DFT results

Ba2S2Se (space group Cmc21)
functional: r2SCAN meta-GGA
ρ: 4.529 g cm⁻³
average nearest-neighbor distance: 2.780 Å
cell length a: 8.350 Å
b: 8.901 Å
lattice constant c: 8.243 Å
mean shortest distance from Se to any other atom: 2.317 Å

α-tin monosulfide (space group Pnma), at 4 GPa
functional: r2SCAN meta-GGA
cell length a: 10.94 Å
b: 3.928 Å
lattice constant c: 4.253 Å
ρ: 5.479 g cm⁻³
average nearest-neighbor distance: 2.614 Å
distance from tin to the closest atom in its first coordination shell: 2.614 Å
experiment: SnS (Pnma): a = 11.4, b = 4.091, c = 4.21 Å (diffraction, on the paper's own axes); SnS (orthorhombic, Pnma) at ambient pressure: density = 5.08 g/cm³

MgCdBe4Te6 (space group P3m1)
functional: SevenNet-0 (machine-learned potential)
polycrystalline shear modulus in the Voigt-Reuss-Hill approximation: 14.21 GPa
Hill Young's modulus E_H: 38.59 GPa
elastic constant C11: 64.02 GPa
elastic constant C12: 34.33 GPa
elastic constant C13: 31.45 GPa
elastic constant C33: 88.62 GPa

Zn-Cu compound ZnCu (space group P-6m2)
functional: AM05
N(E) within ~0.2 eV of E_F: 0.300 states/eV per atom
⟨v_F⟩: 10.32 10⁵ m/s

magnesium aluminate spinel, ε_[111] = -3%, uniaxial
functional: HSEsol
theoretical band gap: 7.07 eV

O8PbSiSn2 (space group Imm2)
functional: mBEEF
remark: doubtful: it includes the strain energy of another functional's geometry
formation enthalpy: -1.77 eV per atom

AsB3In2P4 (space group R3m)
functional: GGA-PBEsol
remark: without LO-TO splitting
highest phonon wavenumber at q = 0 (without LO–TO splitting): 730 1/cm

LaCoNiP2 (space group I-4m2), +1% biaxial strain in the (001) plane
functional: DFT-LDA
theoretical band gap: 0.00 eV